First-principles data

Within r2SCAN+D3(BJ), a cubic SnAuLa(110) slab [F-43m] (7.3 Å film) is found to have an E_vac − EF of 3.69 eV. Within DFT (PBEsol), a neutral interstitial carbon atom in hexagonal Ni₇Co [P-6m2] (24-atom cell) is found to have an electronic density of states near the Fermi level (within about 0.4 eV) of 1.432 states/eV per atom, a spin polarization near the Fermi level of -63.24 % and a largest local spin magnetic moment μ_spin of 1.779 μ_B. A (110)-oriented surface of orthorhombic distrontium silicide (Sr₂Si) [Pnma] (8.6 Å film) was studied in HSE06 hybrid DFT (remark: doubtful), where its calculated direct band gap equals 0.363 eV. Within DFT (PBEsol), the (001) surface of ZrTi2V2N5 [I4/mmm] (10.6 Å film) is found to have an electronic density of states near the Fermi level (within about 0.2 eV) of 0.654 states/eV per atom. Within MS-PBEl, a neutral tin-site vacancy in hexagonal Rh₆In₃B₂Sn₂ [P-62m] (26-atom cell) is found to have an electronic density of states near the Fermi level (within about 0.4 eV) of 0.466 states/eV per atom. Within r2SCAN meta-GGA, S substituting for Br in Cs2PdI2Br4 [I4/mmm] (1 in 16) is found to have a total spin moment per cell of 1 μ_B and a largest local spin magnetic moment μ_spin of 0.503 μ_B. Nitrogen substituting for oxygen (next to 2 Cd, 1 Ga and 1 In) in monoclinic GaInCdO₄ [Cm] (1 in 16) was studied in MS-PBEl, where its total spin moment per cell equals 1 μ_B and its largest local spin magnetic moment μ_spin equals 0.514 μ_B. a monoclinic Zn₆Au₂Pd(001) slab [C2/m] (7.8 Å film) was studied in DFT-LDA (remark: doubtful: it includes the strain energy of another functional's geometry), where its surface formation energy equals 1.46 J/m². cubic RuTaLiSi [F-43m] was studied in DFT (PBEsol), where its average volume per atom equals 13.4 Å3/atom. Within MACE-MPA-0 (machine-learned potential), wolframite-type scandium orthotantalate is found to have an average volume per atom of 12.0 Å3/atom. a monoclinic ordered Mg₀.₅Hg₀.₅Se(010) slab [Cm] (4.3 Å film) was studied in DFT-LDA, where its VBM depth below vacuum equals 6.14 eV. Within r2SCAN+SOC, niobium substituting for molybdenum in trigonal molybdenum monophosphide (MoP) [P3m1] (1 in 18) is found to have an electronic density of states near the Fermi level (within about 0.4 eV) of 0.406 states/eV per atom. Within r2SCAN meta-GGA, monoclinic Al₂GaPdRh₂Hf₃ [Cm] is found to have a lattice parameter along the a axis of 7.264 Å, a unit-cell parameter b of 12.45 Å and a cell parameter along the c axis of 3.359 Å. Within HSE06 hybrid DFT, monoclinic CdMg₂Te₃ [Cc] is found to have a calculated Eg of 2.65 eV. Within r2SCAN meta-GGA, V substituting for Sn in Cu2CoSnSe4 [I-42m] (1 in 4) is found to have a lattice parameter along the a axis of 5.618 Å, a cell parameter along the c axis of 11.29 Å, an average bond length at the dopant site (4 nearest neighbors) of 2.432 Å and a relative variation of the volume per atom of -1.492 %. Within r2SCAN+SOC, platinum substituting for gold in tetragonal Cu₃AuCa₂Ge₄ [P-4m2] (1 in 4) is found to have a substitutional energy of -0.86 eV. As measured, HgTlCl3 (Pnma) has a band gap of 2.74 eV (single crystal, 292 K, optical absorption edge). Within DFT (PBEsol), orthorhombic HgTlCl₃ [Pnma] is found to have a calculated Eg of 2.54 eV. Nb substituting for Ti in TiPd2Zn [I4/mmm] (1 in 8) was studied in optPBE-vdW (remark: doubtful: the average over energy may be far from the value at the Fermi level itself, and can even change the other way), where its electronic density of states near the Fermi level (within about 0.4 eV) equals 0.783 states/eV per atom. Within HSE06 hybrid DFT, Pb substituting for Al in Cr3Al [Pm-3n] (1 in 8) is found to have an electronic density of states near the Fermi level (within about 0.4 eV) of 0.544 states/eV per atom. tetragonal Mo₄Ta₃ [I4/mmm] was studied in DFT (PBEsol), where its average volume per atom equals 16.1 Å3/atom. Within DFT (PBEsol), Mg2La3Cd [Amm2] is found to have an average volume per atom of 28.0 Å3/atom. Germanium substituting for silicon (9-fold site) in hexagonal Rh₆MgSi₄ [P-6m2] (1 in 12) was studied in PBEsol+DMFT, where its largest long-lived d-shell local moment in the paramagnetic state equals 0.043 μ_B and its largest instantaneous d-electron local moment equals 1.161 μ_B. orthorhombic Ca₂Cs₄Cl₄IBr₃ [Amm2] was studied in r2SCAN meta-GGA, where its ΔHf equals -2.39 eV atom⁻¹. Within HSE06 hybrid DFT, trigonal ZrIn₂F₆ [P-3m1] is found to have a calculated width of the largest electronic gap close to EF of 3.856 eV and a calculated energy separation between the highest filled and lowest empty states of 3.856 eV.